Computed values

Within DFT (r2SCAN), K2GeSiB6 (R3m) is found to have a volume of 13.2 Å³ per atom.
Within r²SCAN+rVV10, Ag4CoS3 (Pc) (no spin) is found to have a volume of 18.2 Å³ per atom.
Measurements on Ti2O3 (R-3c) find a volume of 10.53 Å³/atom (diffraction). Ti₂O₃ (I-42d, No. 122) was studied in r²SCAN+U, where its volume equals 11.2 Å³ per atom.
Within DFT (r2SCAN), CuPd₄Ni₃ (P4mm, No. 99) is found to have a volume of 13.0 Å³ per atom.
Co₄Fe₃Hf (Im-3m, No. 229) was studied in DFT (r2SCAN), where its volume equals 12.5 Å³ per atom.
In the lab, MoO2 (P21/c) shows a volume of 10.83 Å³/atom (diffraction). tugarinovite (MoO₂) was studied in DFT (r2SCAN), where its volume equals 10.9 Å³ per atom.
Within r²SCAN+rVV10, ZrAs₂Se₅ (P-1, No. 2) is found to have a volume of 26.2 Å³ per atom.
Within DFT (r2SCAN), MnNiBi₂Sr₂Ge₂O₁₂ (Cc, No. 9) is found to have a volume of 11.5 Å³ per atom.
Within r²SCAN+rVV10, BaSeS₂ (P-42₁m, No. 113) is found to have a volume of 25.4 Å³ per atom.
As measured, VBiO4 (Pbcn) has a volume of 13.51 Å³/atom (diffraction). VBiO₄ (C222₁, No. 20) was studied in DFT (r2SCAN), where its volume equals 16.0 Å³ per atom.
Within DFT (r2SCAN), Al₃B (P-6m2, No. 187) is found to have a volume of 13.4 Å³ per atom.
Zn₁₁Sc (Pm-3m, No. 221) was studied in DFT (r2SCAN), where its volume equals 15.1 Å³ per atom.
Fe3Ir4Ga (P4/mmm) was studied in DFT (r2SCAN), where its volume equals 13.5 Å³ per atom.
Mo₂MgN₄ (P6₃/mmc, No. 194) was studied in DFT (r2SCAN), where its volume equals 9.6 Å³ per atom.
In experiments on In2S3 (R-3c), the volume is 21.83 Å³/atom (diffraction). Within r²SCAN+rVV10, In₂S₃ (P-3m1, No. 164) is found to have a volume of 23.6 Å³ per atom.
Within DFT (r2SCAN), BeWN2 (P63mc) is found to have a volume of 8.9 Å³ per atom.
In the lab, MgKH3 (Pm-3m) shows a volume of 13.04 Å³/atom (diffraction). cubic perovskite MgKH₃ was studied in DFT (r2SCAN), where its volume equals 12.7 Å³ per atom.
Within DFT (PBEsol), Tc₃Re (Pm-3n, No. 223) is found to have a volume of 14.4 Å³ per atom.
ZnAl3O5 (C2/c) was studied in DFT (r2SCAN), where its volume equals 9.2 Å³ per atom.
Pd₂Se₃ (P-31m, No. 162) (spin-restricted) was studied in r²SCAN+rVV10, where its volume equals 20.4 Å³ per atom.
Within r²SCAN+rVV10, Ir₂RuO₇ (P4₂/mnm, No. 136) is found to have a volume of 10.9 Å³ per atom.
Within DFT (r2SCAN), VTiAgO₅ (Pnma, No. 62) is found to have a volume of 12.2 Å³ per atom.
Within DFT (r2SCAN), Fe₂Ta₃Si (C2/m, No. 12) is found to have a volume of 14.4 Å³ per atom.
As measured, Au2O3 (Fdd2) has a volume of 12.95 Å³/atom (diffraction). Within DFT (r2SCAN), Au₂O₃ (P-1, No. 2) (spin-restricted) is found to have a volume of 13.2 Å³ per atom.